Within r2SCAN, cubic platinum dibismuthide is found to have a calculated density of 13.10 g/cm3, an average distance from each atom to its closest neighbor of 2.800 Å, a length of lattice vector a of 6.774 Å and an average Bi-site bond length (4 nearest neighbors) of 2.857 Å. Experiment gives PtBi2 (Pa-3) a density of 13.526 g/cm³ (pyrite, 298 K) and a = 6.69 Å (α cP12).
VPtS$_{4}$ in P2/m, monoclinic was studied in rev-vdW-DF2, where its calculated density equals 5.737 g/cm3, its average distance from each atom to its closest neighbor equals 2.383 Å, its length of lattice vector a equals 5.277 Å, its lattice parameter b equals 3.421 Å, its lattice parameter c equals 6.000 Å and its lattice parameter β (conventional cell) equals 90.04 °.
hafnium monosilicide in P6$_{3}$/mmc, hexagonal was studied in r2SCAN, where its calculated density equals 7.237 g/cm3, its average distance from each atom to its closest neighbor equals 2.613 Å, its length of lattice vector a equals 4.577 Å, its lattice parameter c equals 5.225 Å and its shortest interatomic distance involving Hf equals 2.613 Å. Experimentally, HfSi (FeB type, Pnma) has a density of 10.27 g/cm³.
Within r2SCAN, Au$_{5}$Ag$_{4}$Sb in P3m1, trigonal is found to have a calculated density of 12.45 g/cm3, an average distance from each atom to its closest neighbor of 2.753 Å, a length of lattice vector a of 4.544 Å, a lattice parameter c of 11.47 Å and an average Sb-site bond length (11 nearest neighbors) of 2.988 Å.
Within PBEsol, Sr$_{2}$CaAl$_{7}$ in P-4m2, tetragonal is found to have a calculated density of 2.785 g/cm3, an average distance from each atom to its closest neighbor of 2.846 Å, a length of lattice vector a of 4.516 Å, a lattice parameter c of 11.82 Å and an average Ca-site bond length (4 nearest neighbors) of 2.895 Å.
YLuP in P4/nmm, tetragonal was studied in r2SCAN, where its calculated density equals 7.287 g/cm3, its average distance from each atom to its closest neighbor equals 2.909 Å, its length of lattice vector a equals 4.140 Å, its lattice parameter c equals 7.841 Å and its average P-site bond length (9 nearest neighbors) equals 2.978 Å.
Within r2SCAN, GeS2 in Fd-3m is found to have a calculated density of 3.875 g/cm3, an average distance from each atom to its closest neighbor of 2.413 Å, a length of lattice vector a of 9.788 Å and an average Ge-site bond length (6 nearest neighbors) of 2.413 Å. In experiments on GeS2 (phase not stated), the density is 2.94 g/cm³ (287 K).
Within r2SCAN, ScO2 in I41/amd is found to have a calculated density of 3.067 g/cm3, an average distance from each atom to its closest neighbor of 2.060 Å, a length of lattice vector a of 4.045 Å, a lattice parameter c of 10.19 Å and a shortest interatomic distance involving Sc of 2.060 Å.
Within PBEsol, CoPd$_{3}$ in P4/nmm, tetragonal is found to have a calculated density of 11.55 g/cm3, an average distance from each atom to its closest neighbor of 2.593 Å, a length of lattice vector a of 2.680 Å, a lattice parameter c of 15.14 Å and an average Pd-site bond length (12 nearest neighbors) of 2.720 Å.
Within r2SCAN+rVV10, InSc2AlO5 in P3m1 is found to have a calculated density of 4.430 g/cm3, an average distance from each atom to its closest neighbor of 2.063 Å, a length of lattice vector a of 3.106 Å, a lattice parameter c of 13.98 Å and an average In-site bond length (3 nearest neighbors) of 2.433 Å.
Within PBEsol, CePt in R-3m, rhombohedral is found to have a calculated density of 14.85 g/cm3, an average distance from each atom to its closest neighbor of 2.900 Å, a length of lattice vector a of 2.900 Å, a lattice parameter c of 15.44 Å and a shortest interatomic distance involving Pt of 2.900 Å.
HfO2 in Pa-3 was studied in r2SCAN, where its calculated density equals 10.32 g/cm3. When HfO2 (phase not stated) is measured, the density is 10.108 g/cm³ (X-ray diffraction).
Within r2SCAN, Sr$_{3}$Mg$_{2}$Bi$_{4}$ in C2/m, monoclinic is found to have a calculated density of 6.238 g/cm3, an average distance from each atom to its closest neighbor of 3.121 Å, a length of lattice vector a of 17.53 Å, a lattice parameter b of 4.805 Å, a lattice parameter c of 7.831 Å and a lattice parameter β (conventional cell) of 112.2 °.
C$_{12}$H$_{12}$Cl$_{4}$N$_{2}$Pt in P-1, triclinic was studied in r2SCAN+D3(BJ), where its calculated density equals 2.439 g/cm3, its average distance from each atom to its closest neighbor equals 1.295 Å, its length of lattice vector a equals 6.747 Å, its lattice parameter b equals 7.134 Å, its lattice parameter c equals 8.126 Å and its average Pt-site bond length (4 nearest neighbors) equals 2.317 Å.
Within HSE06, Li$_{2}$AgF$_{3}$ in P-3m1, trigonal is found to have a calculated density of 4.861 g/cm3, an average distance from each atom to its closest neighbor of 2.109 Å, a length of lattice vector a of 2.956 Å, a lattice parameter c of 8.069 Å and an average Li-site bond length (6 nearest neighbors) of 2.044 Å.
Within HSE06, Cs$_{2}$PdF$_{6}$ in Fm-3m, cubic is found to have a calculated density of 4.242 g/cm3, an average distance from each atom to its closest neighbor of 2.207 Å, a length of lattice vector a of 9.131 Å and an average Cs-site bond length (12 nearest neighbors) of 3.250 Å. In the lab, it shows a = 9 Å (diffraction).
Within PBEsol, FeIr3 in Pm-3m (+2.25% biaxial strain in the (111) plane) is found to have a calculated density of 18.96 g/cm3, an average distance from each atom to its closest neighbor of 2.666 Å, a shortest center-to-vertex distance in the Fe coordination polyhedron of 2.666 Å, a d$_{max}$ from Fe to its first coordination shell of 2.725 Å and a strain component in the direction normal to (111) of -1.028 %. Experimentally, unstrained FeIr3 (chengdeite, Pm-3m) has a density of 19.3 g/cm³ (X-ray density).
Within PBEsol, Ag$_{3}$BiO$_{4}$ in P1, triclinic is found to have a calculated density of 8.618 g/cm3, an average distance from each atom to its closest neighbor of 2.143 Å, a length of lattice vector a of 6.127 Å, a lattice parameter b of 6.314 Å and a lattice parameter c of 6.567 Å.
Y$_{2}$Re$_{2}$CSi$_{2}$ in C2/m, monoclinic was studied in r2SCAN, where its calculated density equals 8.569 g/cm3, its average distance from each atom to its closest neighbor equals 2.280 Å, its length of lattice vector a equals 10.93 Å, its lattice parameter b equals 3.996 Å, its lattice parameter c equals 6.936 Å and its lattice parameter β (conventional cell) equals 127.7 °.
Within r2SCAN, Mg2Cd6S7Se in P3m1 is found to have a calculated density of 4.232 g/cm3, an average distance from each atom to its closest neighbor of 2.524 Å, a length of lattice vector a of 4.151 Å, a lattice parameter c of 27.00 Å and an average Mg-site bond length (4 nearest neighbors) of 2.497 Å.
Within HSE06, Tl$_{2}$Ti$_{2}$O$_{7}$ in C2/m, monoclinic is found to have a calculated density of 6.427 g/cm3, an average distance from each atom to its closest neighbor of 1.892 Å, a length of lattice vector a of 6.618 Å, a lattice parameter b of 9.321 Å, a lattice parameter c of 5.259 Å and a lattice parameter β (conventional cell) of 100.9 °.
Within r2SCAN, Y$_{4}$PSe$_{2}$Te in P2/m, monoclinic is found to have a calculated density of 5.558 g/cm3, an average distance from each atom to its closest neighbor of 2.855 Å, a length of lattice vector a of 7.102 Å, a lattice parameter b of 4.109 Å, a lattice parameter c of 7.286 Å and a lattice parameter β (conventional cell) of 109.2 °.
NaCl-type plutonium antimonide (ε$_{biax}$ = +0.75% in the (001) plane) was studied in PBEsol, where its calculated density equals 10.37 g/cm3, its average distance from each atom to its closest neighbor equals 3.066 Å, its shortest center-to-vertex distance in the Sb coordination polyhedron equals 3.066 Å, its d$_{max}$ from Sb to its first coordination shell equals 3.090 Å and its strain component in the direction normal to (001) equals -0.038 %. Measurements on unstrained PuSb (fcc, Fm-3m) find a density of 9.86 g/cm³.
PdPtCu$_{4}$Zn$_{6}$ in I4/mmm, tetragonal was studied in r2SCAN, where its calculated density equals 10.10 g/cm3, its average distance from each atom to its closest neighbor equals 2.545 Å and its average Pt-site bond length (14 nearest neighbors) equals 2.778 Å.